Calculated properties

CdIn2GeN4 in Pmn21, No. 31 by G0W0@r2SCAN => calculated difference between the direct and fundamental G0W0 band gaps without excitonic effects 0.00 eV
Ca2AgGaTe4 in I-42m, No. 121 by r2SCAN+rVV10 => volumetric mass density 4.35 g/cm³, energy relative to competing phases 229 meV atom⁻¹, cohesion energy 3.47 eV per atom
SrZnSn in P63/mmc by r²SCAN => shear elastic modulus 34 GPa, tensile modulus 80 GPa
SrRh4Si3 in P4/mmm, No. 123 by r²SCAN => electrical resistivity due to phonon scattering at 300 K in the direction of highest conductivity, calculated with r²SCAN 16.01 μΩ-cm
orthorhombic antiperovskite Sr3SiO by PBE0 => calculated direct gap Eg^dir 1.33 eV, calculated fundamental gap including spin–orbit effects 1.32 eV, volumetric mass density 3.98 g/cm³, energy relative to competing phases -15 meV atom⁻¹ [observed: band gap 0.84 eV (powder, diffuse reflectance), optical gap 0.84 eV (from a Tauc plot for a direct gap, at room temperature, by diffuse reflectance, on a pressed powder)]
AgTe2 in Pa-3 by r2SCAN+rVV10 => net magnetic moment μ 0.00 Bohr magnetons per atom
Y3Te2Se2 in C2/m by r²SCAN => net magnetic moment μ 0.00 Bohr magnetons per atom
CuMnVO4 in Cmcm by PBEsol with ACBN0's U's => site-averaged ACBN0 Hubbard correction U for the p manifold of the anion with the highest electronegativity 7.1 eV
Zn2SiTe4 in I-42m, No. 121 by r2SCAN+rVV10 => net magnetic moment μ 0.00 Bohr magnetons per atom
TiNb3O6 in R-3, No. 148, (10-11) face by r2SCAN+U+rVV10 => ionization potential 4.63 eV
Bi4In2S9 in P-3c1 by strained cells' levels (r2SCAN, without spin-orbit coupling) => hole deformation potential 1.9 eV
Mg3SbN in Pm-3m by Boltzmann equation in r2SCAN => ratio of coherence conductivity κc to total lattice thermal conductivity κL at 300 K (BTE with the r2SCAN functional) 3.43 %, max/min LTC anisotropy at 300 K (DFT-r2SCAN + BTE) 1.00, lattice thermal conductivity along the least conductive direction at 300 K (BTE, r2SCAN) 8.80 W m-1 K-1, mean phonon Γ/ω at 300 K (r2SCAN BTE) 1.42 %, direction-averaged lattice contribution to the thermal conductivity at 300 K from Boltzmann transport theory at the r2SCAN level 8.80 W m-1 K-1, direction-averaged κL (r2SCAN, 300 K, 20 nm grains) 4.33 W m-1 K-1
FeGaGe in Fddd, No. 70 by r²SCAN => B0 84 GPa
Fe6BP in P21/m, No. 11 by GGA-PBEsol => ρph(300 K) along the most conductive axis 58.37 μΩ-cm, mean spin polarization of the phonon-limited electrical conductivity 75 %, magnitude of the mean phonon-limited current spin polarization 75 %, maximum spin polarization of the phonon-limited current over all directions 86 %
Tb3P2S in Immm, (105) surface by r²SCAN => γ_surf 1.01 J m⁻²
Ac5Pt2O12 in C2/m, No. 12, (10-1) face by r²SCAN => workfunction 3.30 eV
Nb5Ge3 in I4/mcm, No. 140, (211) face by r²SCAN => γ_surf 2.09 J m⁻²
monoclinic fergusonite lutetium orthoniobate by HSE => electronic contribution to the dielectric constant 4.30, min. optical phonon freq. (Γ point) 111 1/cm, highest Γ-point phonon frequency including LO–TO splitting 862 1/cm
YAgSb2 in P4/nmm, No. 129 by r²SCAN => B0 70 GPa
TlIn2GaTe4 in I222, No. 23, (010) face by r2SCAN+rVV10 => γ_surf 0.31 J m⁻²
BaSrZrNbO6 in F-43m, No. 216 by r²SCAN => volumetric mass density 5.99 g/cm³, energy relative to competing phases 42 meV atom⁻¹, cohesion energy 6.61 eV per atom, N(EF) 0.22 per eV per atom
tungsten hemiboride (W2B) in I4/mcm, No. 140 by r²SCAN => width of the photon-energy interval showing hyperbolic behaviour 0.00 eV, C* 1, L* 75.4, CIELAB red–green component 0.00, CIELAB b* -1, lowest principal plasma energy 5.85 eV
Na2(C3H6O4SCl)2·H2O in C2/c, No. 15 by HSE => calculated band gap Eg 6.66 eV
magnesium boronitride (Mg3BN3) in P63cm, No. 185, without spin polarization by r²SCAN => atomic volume 12.4 Å³/atom [observed: Mg3BN3 (P63/mmc): volume 12.46 Å³/atom (diffraction)]